First-principles data

MACE-MPA-0 (machine-learned potential) gives BaNiGe₂ (space group Cmcm, No. 63) a cell volume per atom of 22.2 Å³/atom. DFT (PBEsol) gives La6Co2Pt (space group P-31m) a bulk modulus B_0 of 22 GPa. MACE-MPA-0 (machine-learned potential) predicts that CsKPdSe2 (space group Imm2) has a bulk modulus B_0 of 25 GPa. vdW-DF2 gives Co₄Ni₃Cu (space group P2/m, No. 10) a mean density of states in a window of roughly ±0.2 eV centred on E_F of 1.024 states/eV per atom, an electron spin polarization in an energy window around E_F of -70.90 % and a largest local spin magnetic moment μ_spin of 1.681 μB. r2SCAN meta-GGA predicts that scandium orthotantalate (space group P2₁, No. 4) (shear strain of +3% between the [100] and [010] directions) has a calculated minimum direct energy gap of 3.660 eV. r2SCAN meta-GGA predicts that MgZnGeSiAs₄ (space group I4̄, No. 82) (uniaxially strained by +1.2% along [110]) has a cell volume per atom of 23.1 Å³/atom. DFT-LDA gives Cs2MoBr5I (space group I4mm) a net magnetic moment μ of 0.22 μ_B/atom. BLYP+D3(BJ) predicts that Al₃Ga₃S₆TeSe₂ (space group Cm, No. 8) (under biaxial strain of +3% in the (001) plane, other dimensions fixed) has a harmonic average of the effective mass of holes over crystal directions of 0.892 mₑ. DFT (PBEsol) gives rock-salt stannous sulfide (at 1.5 GPa) a calculated band gap of 0.00 eV. Measurements on SnS (orthorhombic, Pnma) at ambient pressure find a band gap of 1.07 eV (ceramic). TASK predicts that VSn2Pt2Te10 (space group P-3m1) has a net magnetic moment μ of 0.12 μ_B/atom. r2SCAN meta-GGA gives Na₂NiO₂ (space group Immm, No. 71) (biaxial ε_∥ = -1%, (100) plane) a maximum distance from Na to its first-shell neighbors of 2.282 Å and an out-of-plane strain normal to (100) of 0.280 %. DFT-LDA predicts that YAgSi (space group P6₃/mmc, No. 194) has a cell volume per atom of 19.5 Å³/atom. rMS-RPBEl predicts that Al5SiS4 (space group I4/m) has a mean density of states in a window of roughly ±0.2 eV centred on E_F of 0.254 states/eV per atom. PET-OMAD-S (machine-learned potential) predicts that Bi₄SnTe₄ (space group C2/m, No. 12) has a cell volume per atom of 33.5 Å³/atom. DFT (PBEsol) gives CoNi4Ag3 (space group P4mm) (-1.5% biaxial strain in the (100) plane) a net magnetic moment μ of 0.46 μ_B/atom. RPA@r²SCAN predicts that barium digermanide (space group P3̄m1, No. 164) has a ΔE_f of -0.56 eV atom⁻¹.